Sn<sub>4</sub>CuPd<sub>2</sub>Ni in C2/m
functional: HSE06
calculated energy gap: 0.00 eV

TaPd6Al in P4/mmm
functional: HSE06
calculated energy gap: 0.00 eV

WSi<sub>2</sub> (tungsten disilicide) in Pnma, +0.8% biaxial strain in the (001) plane
functional: HSE06
calculated energy gap: 0.00 eV
experiment: WSi2 (hexagonal, P6222): band gap 0.4 eV (film, from temperature dependence of resistivity, resistivity versus temperature)

MnNi<sub>2</sub>Sb in P4/mmm
functional: PBEsol
calculated energy gap: 0.00 eV

RbGeBiI<sub>6</sub> in P312
functional: r²SCAN+D3(BJ)
calculated energy gap: 2.69 eV

V5Ir in Cmmm, at 8 GPa
functional: rVV10
calculated energy gap: 0.00 eV

AlGaCu<sub>2</sub>O<sub>4</sub> in P-3m1, +1.6% biaxial strain in the (0001) plane
functional: optB88-vdW
calculated energy gap: 1.28 eV
experiment: unstrained CuAl0.5Ga0.5O2 (alloy, R-3m): band gap 2.84 eV (optical absorption)

ZnMnLa<sub>2</sub>As<sub>2</sub>S<sub>2</sub> in P-4m2, +1% biaxial strain in the (100) plane, other dimensions held
functional: HSEsol
calculated energy gap: 0.82 eV

Ba2BiSbO6 in Cm
functional: PBEsol
calculated energy gap: 0.47 eV

WSbBi in I4/mmm
functional: r²SCAN
calculated energy gap: 0.00 eV

Ra2SrAl2As4 in C2/m
functional: HSE06
calculated energy gap: 0.79 eV

Zn<sub>2</sub>SSe in Cm, +0.5% uniaxial strain along [100]
functional: MS2
calculated energy gap: 2.00 eV